First-principles data

crystal & symmetry & case & theory & remark & result & experimental value \\
\hline
triclinic C6H14N2Te10 & No. 2 & -2.4% [100] uniaxial strain & rVV10 & - & volume 17.7 Å³/atom & - \\
tetragonal Ga1 P1 Pd2 Sr1 & No. 107 & - & PBEsol+DMFT & - & theoretical band gap 0.00 eV & - \\
C6H7N3O3 & P21/c & - & RS-DDH & - & theoretical smallest direct gap 5.800 eV & - \\
trigonal Pb2 Po2 S3 Sb2 & No. 164 & - & r2SCAN+rVV10 & - & volume 28.9 Å³/atom & - \\
BaLa2Co & R-3m & - & r2SCAN meta-GGA & - & lowest optical phonon at the zone centre (negative if imaginary) 16.61 cm⁻¹ & - \\
cubic Cs1 F6 V1 & No. 216 & - & DFT (PBEsol) & - & volume 22.6 Å³/atom & - \\
monoclinic Hf1 Lu5 N6 & No. 12 & - & r2SCAN meta-GGA & - & volume 12.9 Å³/atom & - \\
tetragonal Ge1 Pb1 Pd5 & No. 123 & - & DFT-LDA & - & formation energy -0.42 eV/atom & - \\
orthorhombic Cd3 Mg1 S2 Se2 & No. 65 & +1% [010] uniaxial strain & HSE06 hybrid DFT & - & theoretical smallest direct gap 0.522 eV & - \\
MnSb2O6 & P-31m & - & HSEsol & - & theoretical band gap 2.25 eV & MnSb2O6 (P321): band gap 1.78 eV (nanostructure, photoacoustic spectroscopy) \\
4H-ZnS & - & -1% [1-100] uniaxial strain & HSE06 hybrid DFT & - & lattice constant a 3.813 Å; lattice constant c 12.59 Å; density 4.053 g/cm³; mean distance to the nearest neighbour 2.344 Å; shortest distance from Zn to its first shell of neighbours 2.343 Å; longest distance from Zn to its first shell of neighbours 2.355 Å & unstrained ZnS (4H, P63mc): a = 3.81, c = 12.46 Å; unstrained ZnS (β, hexagonal 6mm, P63mc): density 4.1 g/cm³ (single crystal) \\
monoclinic C6 N6 Se3 & No. 11 & - & rVV10 & - & electron effective mass 1.48 m_e & - \\
tetragonal Al10 Cu2 Mo1 W3 & No. 123 & (001) in-plane biaxial strain of +0.5% & DFT (PBEsol) & doubtful: the average over energy may be far from the value at the Fermi level itself, and can even change the other way & density of states within about 0.4 eV of the Fermi level 0.184 states/eV per atom & - \\
TiW2 & P63/mmc & - & DFT (PBEsol) & - & volume 16.9 Å³/atom & - \\
Ti2Si5C7 & R3m & -2.25% biaxial strain in the (0001) plane, other dimensions held & HSE06 hybrid DFT & - & theoretical band gap 1.61 eV & - \\
Cd5Pb3S7Te & Cm & - & HSE06 hybrid DFT & - & density 5.513 g/cm³; mean distance to the nearest neighbour 2.596 Å; lattice constant a 14.19 Å; lattice constant b 8.696 Å; lattice constant c 7.516 Å; β of the conventional cell 93.98 ° & - \\